DFT results

Within GGA-PBEsol, Pb_Sb in InSbTe2 in P4/mmm, tetragonal (1 out of 8) is found to have a substitution energy of -0.33 eV.

ordered AgTa0.75Nb0.25O3 in Im-3m, cubic was studied in HSE, where its volume per atom equals 12.4 Å³ per atom.

Lu substituting for Sn in MnSn2 in I4/mcm (1 in 16) was studied in r2SCAN+rVV10 (remark: doubtful), where its substitution energy equals -1.14 eV.

The (010) facet of V2Ti2O7 (vanadium titanium oxide) in C2/m, monoclinic (12.8 Å thin film) was studied in GGA-PBEsol, where its surface energy σ equals 0.95 J/m^2.

A free-standing 2D crystal of ordered GaSe0.75S0.25 in C2/m, monoclinic (1-layer) was studied in HSE06+D3(BJ), where its calculated VBM–CBM gap equals 2.98 eV.

Ni3CoW3NbGe4 in Pm, monoclinic was studied in GGA-PBEsol, where its volume per atom equals 13.4 Å³ per atom.

The (100) facet of intermetallic ScZr2Au6 in C2/m, monoclinic (8.6 Å thin film) was studied in SG4, where its calculated VBM–CBM gap equals 0.00 eV.

The (110) facet of intermetallic CoNi2 in C2/c, monoclinic (10.6 Å thin film) was studied in r²SCAN, where its DOS within ~0.2 eV of E_F equals 0.974 states/eV per atom, its degree of spin polarisation around E_F equals -71.48 % and its maximum atom-resolved spin moment equals 2.048 μ_B.

Gd_La (18-fold site) in LaCo4B (lanthanum cobalt boride) in P6/mmm, hexagonal (1 out of 6) was studied in GGA-PBEsol, where its a equals 5.035 Å, its lattice parameter c equals 6.741 Å, its mean distance between the dopant and its 18 nearest neighbours equals 2.871 Å and its change in cell volume per atom equals -0.753 %.

Within HSE, the (100) surface of SrNbNO2 in I4cm (5.5 Å film) is found to have a surface energy σ of 1.04 J/m^2.

Within HSE, the (110) surface of AuCu2 in I4/mmm (10.8 Å film) (remark: doubtful: it includes the strain energy of another functional's geometry) is found to have a surface energy σ of 1.07 J/m^2.

Within rVV10, Fe substituting for Mo (site 4 of 4) in Mo2S3Te in Pmm2 (1 in 8) is found to have a substitution energy of 2.66 eV.

Within MACE-MPA-0 (machine-learned potential), intermetallic Co2Pt2NiAl in C2/m, monoclinic (remark: without LO-TO splitting) is found to have a maximum zone-center phonon frequency (no LO-TO splitting) of 308 1/cm.

Within rMS-RPBEl, v_Al⁰ in intermetallic Ca2RhAl3 in R-3m, rhombohedral (24-atom supercell, referenced to the pure elements) (remark: doubtful: it includes the strain energy of another functional's geometry) is found to have a defect formation energy of 1.60 eV.

intermetallic CaPb3Ag4Bi4 in Cm, monoclinic was studied in GGA-PBEsol, where its formation energy from the elements equals -0.10 eV/atom.

Within HSE, ordered Y2Co2In0.5Ga0.5 in C2, monoclinic (remark: doubtful) is found to have a volume per atom of 20.9 Å³ per atom.

When GeO2 (P42/mnm) is measured, the volume is 9.20 Å³/atom (diffraction). β-quartz GeO2 in P6222 was studied in revTPSS, where its volume per atom equals 16.3 Å³ per atom.

Within r²SCAN, Zr_Ta (next to 2 Ir and 6 W) in intermetallic Ta4W3Ir in Pmmm, orthorhombic (1 out of 16) is found to have a substitution energy of 0.47 eV.

Within GGA-PBEsol, NbLiSO in C2/m, monoclinic (remark: doubtful: the cells may differ in a second way, such as a distortion that only some of them made, so their differences needn't come from the stated change) is found to have a direction-averaged hole mass m_h (harmonic mean) of 0.621 m_0.

Within MS0, Bi_Se⁰ in bismuth selenide in R-3c, rhombohedral (supercell size: 30 atoms) (remark: doubtful) is found to have a cell spin magnetic moment of 0.121 μ_B and a maximum atom-resolved spin moment of 0.022 μ_B.

Within r²SCAN, Al2Ga3N2Sb3 in Cm, monoclinic is found to have a mass per unit volume of 5.415 g/cm^3, a mean distance to the closest neighbouring atom of 2.174 Å, an a of 20.06 Å, a b-axis lattice constant of 3.814 Å, a lattice parameter c of 5.465 Å and an angle between the a and c axes of the conventional cell of 105.7 deg.

Within GGA-PBEsol, the (100) surface of VCoNi2Si5 in Imm2 (7.6 Å film) is found to have a DOS within ~0.2 eV of E_F of 0.382 states/eV per atom.

The (110) surface of InAl5 in P4/mmm (8.3 Å film) was studied in GGA-PBEsol, where its WF equals 4.27 eV.

A free-standing 2D crystal of Mo4NbSSe9 in Cm, monoclinic (2L) was studied in HSE12s, where its DOS within ~0.2 eV of E_F equals 0.289 states/eV per atom.

The (11-20) facet of VPbAsO6 in P312, trigonal (10.0 Å thin film) was studied in r²SCAN, where its valence band maximum below the vacuum level equals 7.22 eV.

Within r²SCAN, intermetallic Cr5Ir in P4/mmm, tetragonal (remark: doubtful) is found to have a DOS within ~0.4 eV of E_F of 0.654 states/eV per atom, a degree of spin polarisation around E_F of 76.09 % and a maximum atom-resolved spin moment of 2.631 μ_B.

Within r²SCAN, v_Pt⁰ (next to 4 Pt and 4 Zn) in intermetallic La2Pt5Zn5 in Pmmm, orthorhombic (24-atom supercell, referenced to the pure elements) is found to have a defect formation energy of 1.87 eV.

Within PBEsol+SOC, Ru substituting for Rh in InRhF6 in R-3 (1 in 4) (remark: doubtful) is found to have a cell spin magnetic moment of 0.419 μ_B, a maximum atom-resolved spin moment of 0.355 μ_B and a maximum absolute site-resolved orbital moment m_orb of 0.243 μ_B.

Co_Pt in Sr2PtH4 (strontium platinum hydride) in I4/mmm, tetragonal (1 out of 5) was studied in HSE12s (remark: doubtful: the cell isn't fully relaxed), where its calculated largest gap near E_F equals 1.420 eV, its calculated HOMO-LUMO gap equals 0.000 eV, its cell spin magnetic moment equals 1.5 μ_B and its maximum atom-resolved spin moment equals 1.562 μ_B.

Within GGA-PBEsol, Co_Fe⁰ (next to 3 Co, 7 Fe and 4 Ge) in Fe4CoGe2 (iron cobalt germanide) in R-3m, rhombohedral (28-atom supercell, referenced to the pure elements) is found to have a defect formation energy of -0.07 eV.

ordered NbAs0.25P0.75 in Cm, monoclinic was studied in r2SCAN+SOC (remark: doubtful: the average over energy may be far from the value at the Fermi level itself, and can even change the other way), where its DOS within ~0.4 eV of E_F equals 0.240 states/eV per atom.

Within GGA-PBEsol, Zr2S (zirconium sulfide) in P-3m1, trigonal is found to have a volume per atom of 19.7 Å³ per atom.